According to DFT (PBEsol), the point defect Ge(P) (site 1 of 2) in a sheet of Zr2P2ClBr (doped with 12.5% germanium, biaxially strained in-plane by -2%) (remark: doubtful) has a work function of 4.04 eV.
According to DFT (PBEsol), MnCo3Pt2Ni2 [C2/m, No. 12] has a magnetic moment of 1.28 μB/atom.
At the DFT (PBEsol) level, the point defect v(As)⁰ in lautite (CuAsS) (vs. pure elements, 24 atoms/cell) shows a formation energy of 1.43 eV.
At the DFT (PBEsol) level, the (110) surface of TaReS2Te2 [Imm2] (15.3 Å film) shows a work function of 4.70 eV.
According to DFT (PBE), the point defect Ge(Al) in CoAl [P4/mmm, No. 123] (biaxial ε_∥ = -0.5% on (001), doping level 1/16) has a substitution energy of 1.01 eV.
At the r2SCAN meta-GGA level, the (100) surface plane of Sr2FeO3Cl [P4/nmm, No. 129] (9.7 Å thick layer) (remark: not the ground state; doubtful: differences from other cells or methods may come from unequal k-meshes, smearings or other settings) shows a largest spin moment on one atom of 3.572 μB.
At the DFT (PBEsol) level, the (11-20) surface plane of HfMoCN [P3m1, No. 156] (7.4 Å thick layer) shows a calculated band gap of 0.00 eV.
At the DFT (PBEsol) level, the (11-20) surface of alpha-GeTe [R3m] (10.4 Å film) shows a surface energy of 0.40 J/m2.
At the DFT (PBEsol) level, In3Al2P2As3 [R3m] shows a lowest optical phonon at the zone centre (negative if imaginary) of 35.96 cm⁻¹.
At the r2SCAN meta-GGA level, the (11-20) surface of Cd2PI [R3m] (6.5 Å film) shows an electron affinity of 3.60 eV.
At the DFT-LDA level, a 2D slab of Sb8Se6TeS5 shows a hole mass (harmonic mean over directions) of 0.588 m_e and an energy of mixing from Sb4Se3Te3 and Sb4Se3S3 as such sheets of 5.538 meV/atom.
According to revPBE, the point defect Ni(Ru) in RuCoSi [P-62m, No. 189] (with 16.7% nickel) has a density of states within about 0.4 eV of the Fermi level of 1.038 states/eV per atom, a spin polarisation near the Fermi level of -23.99 %, a net spin moment of the cell of 7.283 μB and a largest spin moment on one atom of 1.119 μB.
According to DFT (PBE), the (11-20) surface plane of PdNiBi2 [P-3m1, No. 164] (4.3 Å thick layer) has a surface energy of 0.50 J/m2.
At the DFT (PBE) level, the point defect Zn(Sc) (site 2 of 2) in GeSc2Te4 [I-4m2, No. 119] (substituted fraction x = 1/10) (remark: doubtful: the cells may differ in a second way, such as a distortion that only some of them made, so their differences needn't come from the stated change) shows a lattice constant a of 5.942 Å, a lattice constant c of 11.77 Å and a change in volume per atom of 0.932 %.
At the SevenNet-l3i5 (machine-learned potential) level, Mg3ZnSi4N8 [R-3m, No. 166] shows an elastic Debye temperature of 848.0 K.
According to r2SCAN meta-GGA, a 2D slab of SnPt2S2Se4 [C2, No. 5] (2-layer) has an ionization potential of 6.03 eV.
According to PET-OMAD-S (machine-learned potential), InPbTe2 [R-3m, No. 166] has a volume of 31.0 Å³/atom.
At the DFT (PBE) level, the (100) surface plane of FeNiB2 [Pmn2_1, No. 31] (9.2 Å thick layer) (remark: doubtful) shows a work function of 5.08 eV.
According to DFT (PBE), the (110) surface plane of NiAl4 [I4/m, No. 87] (4.3 Å thick layer) has a surface energy of 1.16 J/m2.
According to DFT (PBEsol), the (10-11) surface of Nb2WMo2 [R-3m] (11.3 Å film) has a density of states within about 0.2 eV of the Fermi level of 0.778 states/eV per atom.
At the r2SCAN meta-GGA level, zinc-blende FeN [F-43m] shows a density of states within about 0.2 eV of the Fermi level of 0.546 states/eV per atom and a mean Fermi velocity of 4.078 10⁵ m/s.
In the lab, Cd0.5Zn0.5S0.5Se0.5 (wurtzite, P63mc) shows a band gap of 2.45 eV (film, 300 K, optical transmission). At the DFT (PBEsol) level, the point defect Br(S) in CdZnSSe [R3m, No. 160] (with 25% bromine) shows a calculated widest gap near the Fermi level of 0.852 eV and a calculated gap between filled and empty levels of 0.000 eV.
At the DFT (PBE) level, the (110) surface plane of B2 ScAg (12.2 Å thick layer) shows a mean distance to the nearest neighbour of 2.909 Å, a distance between the film's outermost nuclei of 9.659 Å and a shortest distance between two atoms of 2.859 Å.
According to HSE06@PBE, the point defect v(F)⁰ (next to 3 F, 2 Lu and 1 Y) in YLuF6 [P2/m, No. 10] (32-atom simulation cell) has a calculated widest gap near the Fermi level of 7.473 eV, a calculated gap between filled and empty levels of 1.558 eV, a net spin moment of the cell of 1 μB and a largest spin moment on one atom of 0.100 μB.